Computed values

formula; symmetry; system; theory; remark; result; lab value
Ce2AuP2O; C2/m; -; MACE-MPA-0 (machine-learned potential); -; V/N 19.7 Å^3/atom; volume = 20.25 Å³/atom (293 K, diffraction)
ZrPtGa2; Pnma; (001) slab, 19.7 Å film; r2SCAN+SOC; -; density of states N(E) averaged over approximately EF ± 0.2 eV 0.364 states/eV per atom; -
PtAl4Si; R-3m; -; MACE-MPA-0 (machine-learned potential); without LO-TO splitting; ω_max(Γ) 287 cm^-1; -
V3MoB4; Pm; -; GGA-PBEsol; -; formation energy -0.82 eV per atom; -
Sc8C4Sb2AsP; Imm2; -; OFR2; doubtful: it includes the strain energy of another functional's geometry; formation energy -0.94 eV per atom; -
YSc4Pd5; P4/mmm; (101) slab, 13.0 Å film; r²SCAN; -; surface energy σ 1.58 J m-2; -
MgPd2Zn; I4/mmm; -; GGA-PBEsol; -; density of states N(E) averaged over approximately EF ± 0.4 eV 0.253 states/eV per atom; -
zinc blende CdS; -; sodium incorporated on the cadmium sublattice (Na(Cd)), 1 in 16; r²SCAN; -; "a 5.887 Å; average distance from the impurity site to the 4 nearest atoms 2.662 Å; ΔV/V (per-atom volumes) 0.489 %"; -
Ta2WMoSe8; P3m1; sulfur incorporated on the selenium sublattice (S(Se)) (site 1 of 8), 1 in 24; r2SCAN+D3(BJ); -; energy of substitution -0.59 eV; -
In3NSb2; I-4m2; (100) slab, 8.4 Å film; LDA; -; work function φ 4.60 eV; -
Mn5Si; P-62m; (10-10) slab, 3.7 Å film; PET-OMat-S (machine-learned potential); -; surface energy σ 2.68 J m-2; -
In5P3As2; R-3m; (11-20) surface, 5.8 Å film; GGA-PBEsol; -; surface energy σ 0.68 J m-2; -
Ta2NbWSi8; P2/m; neutral niobium-on-tantalum antisite defect (Nb(Ta)) (site 2 of 2), 24-atom cell; r²SCAN; -; density of states N(E) averaged over approximately EF ± 0.4 eV 0.249 states/eV per atom; -
Cd8S6SeTe; R3m; neutral cadmium vacancy (V(Cd)) (site 5 of 8), 48-atom cell, from the pure elements; PET-MAD-S 1.6 (machine-learned potential); -; E_form 4.10 eV; -
AuIn8Bi2; C2/m; -; HSE06; doubtful: it includes the strain energy of another functional's geometry; formation energy -0.02 eV per atom; -
ZrTi3Pt4Si4; Pm; V substituting for Ti (site 1 of 3), 1 in 6; r²SCAN; -; "a 6.411 Å; b-axis lattice constant 3.832 Å; unit-cell edge length c 7.386 Å; average distance from the impurity site to the 15 nearest atoms 2.959 Å; ΔV/V (per-atom volumes) -0.329 %"; -
NbRh; P4/mmm; (101) slab, 9.1 Å film; HSE06; -; work function φ 4.55 eV; -
Mg2GeSi2O8; C2/m; -; MACE-MPA-0 (machine-learned potential); -; formation energy -2.60 eV per atom; -
NaHgSe; C2/m; -; r2SCAN+SOC; -; hole eff. mass (directional harmonic avg.) 0.662 mₑ; -
hexagonal InGaO3; P63/mmc; aluminum incorporated on the gallium sublattice (Al(Ga)), 7.14% Al; LDA; -; "computed width of the largest electronic gap close to EF 1.520 eV; computed energy gap between occupied and unoccupied states 1.520 eV"; undoped InGaO3 (β-Ga2O3 type, C2/m): band gap = 3.3 eV (approximate)
Ti3InN; C2/m; (100) surface, 17.7 Å film; GGA-PBEsol; -; work function φ 3.96 eV; -
Cs2PbPdCl6; Fm-3m; Cu substituting for Pd, 1 in 4; PBEsol+DMFT; -; "maximum long-time d-shell magnetic moment in the paramagnetic phase 1.326 μ_B; maximum short-time (τ = 0) d-shell moment 1.508 μ_B"; -
YAgSSe; P21; -; PET-MAD-S 1.6 (machine-learned potential); -; formation energy -1.52 eV per atom; -
Fe4GaAl3; Pmmm; -; GGA-PBEsol; -; "density of states N(E) averaged over approximately EF ± 0.4 eV 1.111 states/eV per atom; spin polarization P close to the Fermi level -56.63 %; shear modulus (VRH average) 103.8 GPa; VRH-averaged elastic modulus E 263.6 GPa; largest local magnetic moment (spin contribution) 0.948 μ_B; Hill-averaged Poisson ratio 0.270"; -
TaNi2; Fmmm; -; HSE06; -; density of states N(E) averaged over approximately EF ± 0.4 eV 0.298 states/eV per atom; -
Rh4P4SeS3; R3; -; GGA-PBEsol; -; "strong optical absorption onset E_onset at 10 μm⁻¹ 1.806 eV; reflectivity at 589 nm 51.64 %; 589 nm refractive index 5.527; k at 589 nm 1.764; 193 nm refractive index 1.453; k at 193 nm 2.115"; -
MgTi5Ni6; C2/m; -; WC; -; density of states N(E) averaged over approximately EF ± 0.4 eV 1.048 states/eV per atom; -
La2Se3; P21/m; -; HSE06; -; "a 8.352 Å; b-axis lattice constant 4.273 Å; unit-cell edge length c 8.536 Å; ρ_calc 5.620 g/cm3; nearest-neighbor distance averaged over all atoms 2.957 Å; lattice angle β of the conventional cell 93.12 degrees"; La2Se3 (cubic, I-43d): density = 6.15 g/cm³ (theoretical density)
InAsS3; -; neutral sulfur vacancy (V(S)) (next to 1 As and 2 In) in a sheet, 20-atom cell; LDA; doubtful; electron affinity (EA) 4.72 eV; -
Fe2Ir; C2/m; (001) slab, 17.5 Å film; r2SCAN+rVV10; -; surface energy σ 3.01 J m-2; -
Ag2HgSiOTeSe2; Cm; -; SevenNet-0 (machine-learned potential); -; formation energy -0.45 eV per atom; -
BaSrPdGa; R3m; (11-20) slab, 6.7 Å film; MVS; -; work function φ 2.53 eV; -